Computed values

Formula, Space group, Functional, Result, observed
La2LiO6V, P21/c, r²SCAN, static dielectric constant ε_0 51.0, -
CaMg2N2, P-3m1, vdW-DF3-opt2, calculated lowest direct bandgap 2.21 eV, "band gap 3.2 eV (trigonal P-3m1, powder, 300 K, diffuse reflectance)"